DFT results

formula, symmetry, system, functional, remark, result, experiment
tetragonal Ca₂TeS, #123, -, LDA, -, directional harmonic mean hole mass ⟨1/mh*⟩⁻¹ 0.321 m_e, -
alpha-B, -, -, r2SCAN+rVV10, -, directional harmonic mean hole mass ⟨1/mh*⟩⁻¹ 0.273 m_e, "B (β-rhombohedral, R-3m): hole mass 1.8 m_e"
2H-GaCuO₂, -, -, PBEsol, doubtful, directional harmonic mean hole mass ⟨1/mh*⟩⁻¹ 3.374 m_e, -
wurtzite BP, P63mc, -, PBE+rVV10L, -, directional harmonic mean hole mass ⟨1/mh*⟩⁻¹ 0.363 m_e, -
tetragonal Cd₂SSe, #115, -2.4% biaxial strain in the (001) plane, WC, -, directional harmonic mean hole mass ⟨1/mh*⟩⁻¹ 0.169 m_e, -
wurtzite ZnS, #186, -, WC, -, directional harmonic mean hole mass ⟨1/mh*⟩⁻¹ 0.423 m_e, "hole mass 1.4 m_e (along c, top)"
MgO, -, -, PBE, -, directional harmonic mean hole mass ⟨1/mh*⟩⁻¹ 0.850 m_e, -
rhombohedral ZnMgTe₂, #160, -, LDA, -, directional harmonic mean hole mass ⟨1/mh*⟩⁻¹ 0.251 m_e, -
Mg2SiO4, Fd-3m, at 5 GPa, PBEsol, doubtful, directional harmonic mean hole mass ⟨1/mh*⟩⁻¹ 2.971 m_e, -
tetragonal AlB₂N₃, #119, -, PBEsol, doubtful, directional harmonic mean hole mass ⟨1/mh*⟩⁻¹ 0.785 m_e, -
CuAu-ordered Ga₂AsP, #115, -, PBE, -, directional harmonic mean hole mass ⟨1/mh*⟩⁻¹ 0.144 m_e, -
InAlN2, R3m, -, PBEsol, -, directional harmonic mean hole mass ⟨1/mh*⟩⁻¹ 0.329 m_e; isotropic shear modulus μ (Hill approximation) 74.80 GPa; Young's modulus (Voigt–Reuss–Hill average) 194.5 GPa; C11 278.0 GPa; C12 103.6 GPa, -
trigonal PbAs₂O₆, #162, on the lattice of PbSb2O6, PBEsol, -, directional harmonic mean hole mass ⟨1/mh*⟩⁻¹ 0.734 m_e, -
orthorhombic OsSb₂, #58, -, PBEsol, -, directional harmonic mean hole mass ⟨1/mh*⟩⁻¹ 0.410 m_e, -
tetragonal Zn₂MgSeTe₂, #119, -, PBEsol, -, directional harmonic mean hole mass ⟨1/mh*⟩⁻¹ 0.259 m_e; isotropic shear modulus μ (Hill approximation) 18.74 GPa; Young's modulus (Voigt–Reuss–Hill average) 49.83 GPa; C11 80.90 GPa; C12 23.72 GPa, -
1T-SnS₂, -, -1% biaxial strain in the (0001) plane, PBE+rVV10L, -, directional harmonic mean hole mass ⟨1/mh*⟩⁻¹ 0.591 m_e; energy difference ΔE with respect to the unstrained lattice 2.195 meV per atom; average in-plane stress (tensile positive) -1.474 GPa, -
zinc-blende CdTe, F-43m, +1% biaxial strain in the (001) plane, RPBE, -, directional harmonic mean hole mass ⟨1/mh*⟩⁻¹ 0.159 m_e, unstrained CdTe (F-43m): hole mass 0.72 mₑ (of the heavy hole)
calcite (CaCO₃), -, +3% uniaxial strain along [0001], r2SCAN, -, directional harmonic mean hole mass ⟨1/mh*⟩⁻¹ 2.628 m_e, -
NaCl-type LiI, -, -0.75% biaxial strain in the (001) plane, LDA, -, directional harmonic mean hole mass ⟨1/mh*⟩⁻¹ 0.626 m_e; energy difference ΔE with respect to the unstrained lattice 0.517 meV per atom; average in-plane stress (tensile positive) -0.436 GPa, -
antifluorite Na₂O, -, -, PBEsol, doubtful, directional harmonic mean hole mass ⟨1/mh*⟩⁻¹ 4.786 m_e, -
Cs2NaYBr6, Fm-3m, on the lattice of Cs2NaYCl6, TASK, doubtful, directional harmonic mean hole mass ⟨1/mh*⟩⁻¹ 1.204 m_e, -
rock-salt NaBr, Fm-3m, -0.5% biaxial strain in the (110) plane, SCAN, -, directional harmonic mean hole mass ⟨1/mh*⟩⁻¹ 1.030 m_e; energy difference ΔE with respect to the unstrained lattice 0.226 meV per atom; average in-plane stress (tensile positive) -0.230 GPa, -
wurtzite ZnO, P63mc, +3.6% biaxial strain in the (0001) plane, PBEsol, -, directional harmonic mean hole mass ⟨1/mh*⟩⁻¹ 0.391 m_e; isotropic shear modulus μ (Hill approximation) 40.41 GPa; Young's modulus (Voigt–Reuss–Hill average) 109.2 GPa; C11 191.1 GPa; C12 105.7 GPa, "unstrained ZnO (P63mc): Young's modulus 116 GPa (ceramic, 298 K, 1.8% porosity), C11 209.7 GPa (single crystal); unstrained ZnO (wurtzite, P63mc): hole mass 0.59 m_e (single value), C12 117.7 GPa (298 K); unstrained ZnO (zincite, P63mc): shear modulus 44.2 GPa (polycrystal, 298 K, 99% dense, ultrasonic interferometry)"
2H-NbLiS₂, -, at 12 GPa, TASK, -, directional harmonic mean hole mass ⟨1/mh*⟩⁻¹ 0.449 m_e, -
B2PSb, R3m, -1.5% uniaxial strain along [0001], PBE+D3(BJ), -, directional harmonic mean hole mass ⟨1/mh*⟩⁻¹ 0.258 m_e, -
rhombohedral K₂O₆BrCl, #160, -, LDA, -, directional harmonic mean hole mass ⟨1/mh*⟩⁻¹ 1.530 m_e, -
c-BN, -, +2% biaxial strain in the (110) plane, PBEsol, -, directional harmonic mean hole mass ⟨1/mh*⟩⁻¹ 0.535 m_e; energy difference ΔE with respect to the unstrained lattice 14.12 meV per atom; average in-plane stress (tensile positive) 19.00 GPa, -
CsAuBr3, I4/mmm, on the lattice of CsAuI3, r2SCAN+D4, -, directional harmonic mean hole mass ⟨1/mh*⟩⁻¹ 0.425 m_e, -
TiSiC2, P3m1, "+2.25% uniaxial strain along [11-20], other dimensions held", r2SCAN, "doubtful: the k-points may have missed a band edge, or a crossing of bands", directional harmonic mean hole mass ⟨1/mh*⟩⁻¹ 0.427 m_e, -
chalcopyrite-type LiPN₂, -, +1% uniaxial strain along [100], PBEsol, doubtful, directional harmonic mean hole mass ⟨1/mh*⟩⁻¹ 1.192 m_e, -
tetragonal BaFBr, #129, on the lattice of BaFCl, r2SCAN, -, directional harmonic mean hole mass ⟨1/mh*⟩⁻¹ 1.120 m_e, -
tetragonal ZnBeS₂, #115, +0.5% uniaxial strain along [100], r2SCAN, -, directional harmonic mean hole mass ⟨1/mh*⟩⁻¹ 0.462 m_e; energy difference ΔE with respect to the unstrained lattice 0.149 meV per atom; tension-positive uniaxial stress 0.634 GPa, -